{"compound": "In6P2AsSb3", "space_group": "#156", "method": "PBEsol", "incompressibility [GPa]": 50}
{"compound": "InPO4 (indium phosphate)", "space_group": "#216", "method": "vdW-DF2", "incompressibility [GPa]": 80, "expt.": "InPO4 (Cmcm): bulk modulus 97 GPa (powder, synchrotron XRD in a diamond anvil cell)"}
{"compound": "ordered Ta1.5Nb0.5Ni", "space_group": "#42", "method": "MACE-MPA-0 (machine-learned potential)", "incompressibility [GPa]": 225}
{"compound": "ordered FrK3Te1.5Se0.5", "space_group": "#42", "method": "PBEsol", "incompressibility [GPa]": 14}
{"compound": "Cu3Ta", "space_group": "#194", "method": "PET-OMat-S (machine-learned potential)", "incompressibility [GPa]": 160}
{"compound": "ordered RhGa0.25Al0.75", "space_group": "#123", "method": "MACE-MPA-0 (machine-learned potential)", "incompressibility [GPa]": 201}
{"compound": "AlZn4", "space_group": "#12", "method": "PBEsol", "incompressibility [GPa]": 83}
{"compound": "Al4Rh2Ir", "space_group": "#65", "method": "PBEsol", "incompressibility [GPa]": 182}
{"compound": "ZnLaMg2P3", "space_group": "#194", "method": "HSE06", "incompressibility [GPa]": 68}
{"compound": "GaNaGeO4", "space_group": "#82", "method": "PBEsol", "incompressibility [GPa]": 47}
{"compound": "WTiSi4", "space_group": "#22", "method": "PBEsol", "incompressibility [GPa]": 188}
{"compound": "Sn4Ge2Si3C3", "space_group": "Cm", "method": "PET-OMat-S (machine-learned potential)", "incompressibility [GPa]": 76}
{"compound": "RhIrTiMg", "space_group": "#216", "method": "PBEsol", "incompressibility [GPa]": 197}
{"compound": "Ag3Cu5", "space_group": "#38", "method": "MACE-MPA-0 (machine-learned potential)", "incompressibility [GPa]": 108}
{"compound": "FeCu3", "space_group": "P4/mmm", "method": "HSE06", "incompressibility [GPa]": 118}
{"compound": "Mg2HgZn2Se5", "space_group": "R3m", "method": "PET-OMat-S (machine-learned potential)", "incompressibility [GPa]": 48}